NiFePBr, nanosheet by LDA (remark: without LO-TO splitting) → highest optical phonon frequency at Γ 457 cm-1
elpasolite Cs2LiLaCl6 in Fm-3m, at 2 GPa by PET-OMat-S (machine-learned potential) (remark: without LO-TO splitting) → highest optical phonon frequency at Γ 289 cm-1
Pt$_{2}$Si in I4/mmm, No. 139, +1% equibiaxial strain in (001), other strain components zero by PET-OMAD-S (machine-learned potential) (remark: without LO-TO splitting) → highest optical phonon frequency at Γ 313 cm-1
InGaTe$_{2}$ in P$\bar{6}$m2, No. 187 by PBE+D3(BJ) (remark: without LO-TO splitting) → highest optical phonon frequency at Γ 278 cm-1
PbB$_{2}$SnO$_{6}$ in R$\bar{3}$, No. 148 by SevenNet-0 (machine-learned potential) (remark: without LO-TO splitting) → highest optical phonon frequency at Γ 1145 cm-1
TlNaF$_{2}$ in R$\bar{3}$m, No. 166 by SevenNet-0+D3(BJ) (machine-learned potential) (remark: without LO-TO splitting) → highest optical phonon frequency at Γ 266 cm-1
InBGaAl$_{2}$As$_{5}$ in R3m, No. 160, constrained to the InBGaAl$_{2}$P$_{5}$ lattice by PET-OMAD-S (machine-learned potential) (remark: without LO-TO splitting) → highest optical phonon frequency at Γ 677 cm-1
TaS$_{2}$ in P$\bar{3}$m1, No. 164, constrained to the HfS$_{2}$ lattice by r²SCAN+rVV10 (remark: without LO-TO splitting) → highest optical phonon frequency at Γ 338 cm-1; vs expt.: unstrained TaS2 (2H, P63/mmc): highest zone-centre phonon 400 cm⁻¹ (Raman spectroscopy)
Ba$_{2}$ZnH$_{6}$ in I4/mmm, No. 139 by PET-MAD-S 1.6 (machine-learned potential) (remark: without LO-TO splitting) → highest optical phonon frequency at Γ 1399 cm-1
TaVN2 in P-6 by SevenNet-0 (machine-learned potential) (remark: without LO-TO splitting) → highest optical phonon frequency at Γ 545 cm-1
chalcopyrite CuInSe$_{2}$ in I$\bar{4}$2d, No. 122, under an applied pressure of 2 GPa by LDA (remark: without LO-TO splitting) → highest optical phonon frequency at Γ 233 cm-1; vs expt.: CuInSe2 (I-42d) at ambient pressure: highest zone-centre phonon 212 cm⁻¹ (unpolarised far-infrared reflectivity)
Ag$_{2}$CoAl in P4/mmm, No. 123, under an applied pressure of 2 GPa by EAM (force field) (remark: without LO-TO splitting) → highest optical phonon frequency at Γ 295 cm-1
InGaScAlS6 in Cm by SevenNet-0 (machine-learned potential) (remark: without LO-TO splitting) → highest optical phonon frequency at Γ 362 cm-1
ZnO in F$\bar{4}$3m, No. 216, ε$_{biax}$ = +1% in the (111) plane by PET-MAD-S 1.6 (machine-learned potential) (remark: without LO-TO splitting) → highest optical phonon frequency at Γ 382 cm-1; vs expt.: unstrained ZnO (P63mc): highest zone-centre phonon 551.7 cm⁻¹ (single crystal, 10 K, inelastic neutron scattering)
LiScO$_{2}$ in P4$_{1}$2$_{1}$2, No. 92 by rigid-ion Morse (force field) (remark: without LO-TO splitting) → highest optical phonon frequency at Γ 805 cm-1
WTe$_{2}$, nanosheet by PET-MAD-S 1.6 (machine-learned potential) (remark: without LO-TO splitting) → highest optical phonon frequency at Γ 239 cm-1
β-Sn$_{3}$N$_{4}$ by LDA (remark: without LO-TO splitting) → highest optical phonon frequency at Γ 781 cm-1
MgZnSe2 in P3m1, +1.6% biaxial strain in the (0001) plane, other dimensions held by PET-MAD-S 1.6 (machine-learned potential) (remark: without LO-TO splitting) → highest optical phonon frequency at Γ 282 cm-1
Li$_{2}$NbSbO$_{6}$ in R$\bar{3}$, No. 148, constrained to the Li$_{2}$NbBiO$_{6}$ lattice by GGA-PBE (remark: without LO-TO splitting) → highest optical phonon frequency at Γ 744 cm-1
WMo in Cmmm, +0.8% biaxial strain in the (100) plane by CHGNet 0.3.0 (machine-learned potential) (remark: without LO-TO splitting) → highest optical phonon frequency at Γ 147 cm-1
InAlSb$_{2}$ in P3m1, No. 156, uniaxial strain ε = -0.75% along [11$\bar{2}$0] by PET-MAD-S 1.6 (machine-learned potential) (remark: without LO-TO splitting) → highest optical phonon frequency at Γ 311 cm-1
La$_{2}$S$_{2}$Te in I4/mmm, No. 139, under an applied pressure of 4 GPa by GGA-PBEsol (remark: without LO-TO splitting) → highest optical phonon frequency at Γ 328 cm-1
Al4P2AsSb in Pmm2, at 4 GPa by GGA-PBEsol (remark: without LO-TO splitting) → highest optical phonon frequency at Γ 431 cm-1
AlCu in P$\bar{6}$m2, No. 187, +2% strain along the [1$\bar{1}$00] axis, no transverse cell relaxation by PET-MAD-S 1.6 (machine-learned potential) (remark: without LO-TO splitting) → highest optical phonon frequency at Γ 305 cm-1
NiPb$_{2}$ in Pnnm, No. 58 by revPBE (remark: without LO-TO splitting) → highest optical phonon frequency at Γ 183 cm-1
SnGe in P63mc by PET-OMAD-S (machine-learned potential) (remark: without LO-TO splitting) → highest optical phonon frequency at Γ 226 cm-1
Li$_{4}$NCl in R$\bar{3}$m, No. 166, ε$_{biax}$ = -2% in the (0001) plane by GGA-PBEsol (remark: without LO-TO splitting) → highest optical phonon frequency at Γ 622 cm-1
CoAl$_{3}$ in Pm$\bar{3}$m, No. 221 by EAM (force field) (remark: without LO-TO splitting) → highest optical phonon frequency at Γ 372 cm-1
WMoTe$_{4}$ in Pmma, No. 51, +1% strain along the [001] axis, no transverse cell relaxation by rVV10 (remark: without LO-TO splitting) → highest optical phonon frequency at Γ 264 cm-1
galena (PbS) in Fm$\bar{3}$m, No. 225, uniaxial strain ε = +0.75% along [001] by GGA-PBE (remark: without LO-TO splitting) → highest optical phonon frequency at Γ 58 cm-1; vs expt.: unstrained PbS (Fm-3m): highest zone-centre phonon 65 cm⁻¹ (at 300 K)
In$_{2}$GaAlSe$_{6}$ in P$\bar{6}$m2, No. 187 by r²SCAN (remark: without LO-TO splitting) → highest optical phonon frequency at Γ 356 cm-1
Sr$_{2}$ScTaO$_{6}$ in C2/c, No. 15, ε$_{biax}$ = +0.5% in the (001) plane by MACE-MPA-0 (machine-learned potential) (remark: without LO-TO splitting) → highest optical phonon frequency at Γ 784 cm-1